## AlB2-type TaB₂, uniaxial [112̄0] strain of -1.2%
PET-MAD-S 1.6 (machine-learned potential) results
mean atomic volume: 9.1 Å³ per atom
measured: unstrained TaB2 (P6/mmm): volume 8.81 Å³/atom (diffraction)

## tetragonal LaC₂, at a pressure of 12 GPa
r²SCAN results
lowest Γ-point phonon frequency excluding acoustic modes (imaginary reported as negative): 334.8 cm-1

## alpha-quartz BeF₂
GGA-PBEsol results
mean atomic volume: 11.5 Å³ per atom
measured: volume 11.21 Å³/atom (100 K, diffraction)

## RuAgCu₂ (P3m1)
vdW-DF2 results
E_form: 0.25 eV atom⁻¹

## ordered Hf₀.₂₅Zr₀.₇₅C (P4/mmm)
GGA-PBEsol results
a: 3.291 angstrom
lattice parameter c: 9.305 angstrom
ρ: 8.243 g cm⁻³
mean nearest-neighbor separation: 2.316 angstrom

## antifluorite Rb₂S (Fm3̄m), biaxially strained by +1.6% in the (001) plane
GW (G0W0 from PBE) results
calculated band gap Eg: 3.55 eV

## PdTe (P63/mmc), on the lattice of ScTe
SevenNet-0 (machine-learned potential) results
second-order elastic constant C11: -10.36 GPa
second-order elastic constant C12: 103.8 GPa
second-order elastic constant C13: 45.49 GPa
second-order elastic constant C33: 68.93 GPa
second-order elastic constant C44: -2.80 GPa

## ordered Ba₁.₅Sr₀.₅NBr (Pm)
LDA results
remark: doubtful: it includes the strain energy of another functional's geometry
energy relative to the composition-weighted average of Sr₂NBr and Ba₂NBr in their R3̄m forms: 11.85 meV/atom

## AlB2-type HfB₂ (P6/mmm), uniaxial [0001] strain of -0.8%
GGA-PBEsol results
mean transverse strain ε_trans: 0.156 %

## CaPd₂P₂ (I4/mmm)
PET-OMAD-S (machine-learned potential) results
VRH shear modulus G: 51.74 GPa
Young's modulus E in the Hill approximation: 135.7 GPa
second-order elastic constant C11: 184.5 GPa
second-order elastic constant C12: 63.06 GPa
second-order elastic constant C13: 95.17 GPa
second-order elastic constant C33: 213.6 GPa

## LuPdGe (P63mc)
GGA-PBEsol results
E_form: -0.93 eV atom⁻¹

## Hf₂TiCN₂ (P3̄m1)
r²SCAN results
in-plane ρ0 × λ (⊥ c): 9.071 10⁻¹⁶ Ω m²
ρ0 × λ (∥ c): 11.74 10⁻¹⁶ Ω m²
VRH Poisson's ratio: 0.213
vL (polycrystal): 6.873 km/s
S-wave velocity of the polycrystalline material: 4.149 km/s
elastic-constant Debye temperature TD: 609.9 K

## rock-salt CaTe (Fm-3m), at 0.5 GPa
rev-vdW-DF2 results
calculated direct band gap: 2.550 eV

## ordered K₀.₂₅Na₀.₇₅Br (Pm3̄m)
PET-OMAD-S (machine-learned potential) results
S-wave velocity of the polycrystalline material: 1.863 km/s
elastic-constant Debye temperature TD: 201.3 K

## AlAg (P4/nmm)
GGA-PBEsol results
bulk modulus B: 102 GPa

## KNa₂Sb (Fm3̄m), at a pressure of 3 GPa
GGA-PBEsol results
a: 7.398 angstrom
ρ: 3.393 g cm⁻³
mean nearest-neighbor separation: 3.204 angstrom
shortest K nearest-neighbour distance: 3.204 angstrom
longest K–neighbour distance in the first coordination sphere: 3.204 angstrom
(V − V0)/V0: -10.82 %
measured: KNa2Sb (Fm-3m) at ambient pressure: a = 7.727 Å (X-ray diffraction)

## NiCu2 (Immm)
GGA-PBEsol results
remark: without LO-TO splitting
maximum zone-center phonon frequency (no LO-TO splitting): 246 cm-1

## TiWTaC (P6̄m2)
GGA-PBEsol results
mean atomic volume: 13.8 Å³ per atom

## GaBNP (P3m1), (0001) biaxial strain, ε∥ = +3%, ε⊥ = 0
r²SCAN results
calculated direct band gap: 0.550 eV

## K8SeS3 (Pm-3m)
PET-OMAD-S (machine-learned potential) results
VRH shear modulus G: 10.05 GPa
Young's modulus E in the Hill approximation: 25.65 GPa
maximum zone-centre vibrational frequency of the computational cell: 174.7 cm-1
energy relative to the composition-weighted average of K₂S and K₂Se in their Fm3̄m forms: 1.928 meV/atom
VRH Poisson's ratio: 0.276
vL (polycrystal): 4.033 km/s

## SiRuGe (P4/nmm)
r²SCAN results
E_form: -0.27 eV atom⁻¹

## galena (PbS), biaxially strained by +2% in the (001) plane
r²SCAN results
ρ: 7.199 g cm⁻³
mean nearest-neighbor separation: 2.972 angstrom
shortest Pb nearest-neighbour distance: 2.972 angstrom
longest Pb–neighbour distance in the first coordination sphere: 3.047 angstrom
strain component in the direction normal to (001): -0.505 %
measured: unstrained PbS (cubic, Fm-3m): density 7.5 g/cm³

## ordered Cs₀.₅K₀.₅Br (P4/mmm)
GGA-PBEsol results
S-wave velocity of the polycrystalline material: 1.405 km/s
elastic-constant Debye temperature TD: 134.3 K

## antifluorite Li₂Te, at a pressure of 3 GPa
GGA-PBEsol results
mean atomic volume: 20.4 Å³ per atom
measured: Li2Te (Fm-3m) at ambient pressure: volume 22.93 Å³/atom (diffraction)